Computed values

1. EuB3O6 (C2/c): r2SCAN meta-GGA (remark: the magnetic order is undecided) maximum local magnetic moment 5.97 μ_B, μ_0M_s 0.70 T, energy advantage of parallel spin alignment over the best alternative arrangement 1 meV per magnetic atom
2. cesium thioantimonate(V) (Cs3SbS4) (P-42_1c): r2SCAN meta-GGA V/N 38.2 Å^3/atom; vs observed: Cs3SbS4 (Pnma): volume = 36.21 Å³/atom (298 K, diffraction)
3. MnOPTh (P4/nmm): r2SCAN+rVV10 maximum local magnetic moment 3.22 μ_B, μ_0M_s 0.00 T, magnitude of the spin polarisation of the Fermi-level density of states 0.0 %, energy advantage of parallel spin alignment over the best alternative arrangement -54 meV per magnetic atom
4. Ba2ThN2 (P-3m1): vdW-DF-cx theoretical band gap 0.00 eV
5. Tl2HfSnSe4 (C2/c): HSE06 hybrid DFT theoretical E_g (direct) 1.87 eV
6. GaGe2IrRu (P-4c2): HSE06 hybrid DFT theoretical band gap 0.31 eV
7. FeGaLi2O4 (I-42m): HSE06 hybrid DFT theoretical band gap 4.25 eV
8. Ti2MnCo5B2 (P4/mbm): DFT (PBE) density 7.30 g/cm^3, energy relative to the most stable decomposition products -17 meV atom⁻¹, cohesive energy (E_coh) 5.69 eV per atom, Fermi-level density of states 0.44 per eV per atom
9. TaCo3 (R-3m): r2SCAN meta-GGA modulus of rigidity (G) 74 GPa, E 203 GPa
10. Sr2NiRhO6 (I4/m), pH: 14: a Pourbaix diagram (r2SCAN+U, with tabulated energies of ions and oxides) ΔG_pbx (pH 14, 1.6 V) 0.08 eV per atom, fraction of atoms, not counting oxygen and hydrogen, that pass into solution or the gas phase at pH 14 and a potential of 1.6 V 50 %, Pilling–Bedworth ratio for the O-containing solids formed at pH 14 and 1.6 V 0.5
11. CoNb2S6Zr (P6_322): r2SCAN meta-GGA maximum local magnetic moment 2.05 μ_B, μ_0M_s 0.09 T, magnitude of the spin polarisation of the Fermi-level density of states 42 %, energy advantage of parallel spin alignment over the best alternative arrangement 30 meV per magnetic atom
12. cubic perovskite potassium metatantalate: r2SCAN meta-GGA density 7.01 g/cm^3, energy relative to the most stable decomposition products -97 meV atom⁻¹, cohesive energy (E_coh) 6.39 eV per atom; vs observed: density = 7.022 g/cm³ (cubic perovskite, calculated from crystal structure)
13. AsMn3Te2 (R-3m): r2SCAN meta-GGA formation energy -0.45 eV per atom
14. alpha-dirubidium telluride (Pnma): an optimally tuned hybrid (PBE-based, with a spin-orbit correction) theoretical lowest direct band gap minus fundamental band gap from the optimally tuned hybrid 0.00 eV
15. AlLiO6Si2 (C222): r2SCAN+rVV10 formation energy -3.05 eV per atom; vs observed: AlLiO6Si2 (α-spodumene, C2/c): formation enthalpy = -729.2 kcal/mol (298 K)
16. Ge2La2MgPt (P3m1): DFT (PBE) density 7.28 g/cm^3, energy relative to the most stable decomposition products 32 meV atom⁻¹, cohesive energy (E_coh) 4.68 eV per atom, Fermi-level density of states 0.13 per eV per atom
17. nickel(II) selenite (NiSeO3) (Pnma): r2SCAN+U largest altermagnetic splitting between spin-up and spin-down bands 0.13 eV, mean altermagnetic spin-splitting energy ⟨ΔE⟩ 0.022 eV, E(lowest non-altermagnetic order) − E(lowest altermagnetic order) 3.0 meV per magnetic atom
18. spinel CoCr2O4 (Fd-3m): r2SCAN meta-GGA V/N 10.3 Å^3/atom; vs observed: volume = 10.34 Å³/atom (diffraction)
19. barium zinc tungstate (Ba2ZnWO6) (P6_3mc): r2SCAN meta-GGA density 7.35 g/cm^3, energy relative to the most stable decomposition products 39 meV atom⁻¹, cohesive energy (E_coh) 5.72 eV per atom
20. Co3P2Tc (Pmn2_1): r2SCAN+rVV10 maximum local magnetic moment 1.59 μ_B, μ_0M_s 0.67 T, magnitude of the spin polarisation of the Fermi-level density of states 36 %, energy advantage of parallel spin alignment over the best alternative arrangement 7 meV per magnetic atom
21. Sc2Mn2Co3Ni (P-4m2): r2SCAN meta-GGA V/N 13.5 Å^3/atom
22. KNa5O3 (P-3m1): r2SCAN meta-GGA total magnetic moment per atom 0.00 Bohr magnetons per atom
23. BaMnO2 (P3121): r2SCAN+U density 5.31 g/cm^3, energy relative to the most stable decomposition products -2 meV atom⁻¹
24. LaZn4 (Cmcm): DFT (PBE) modulus of rigidity (G) 27.8 GPa, E 73 GPa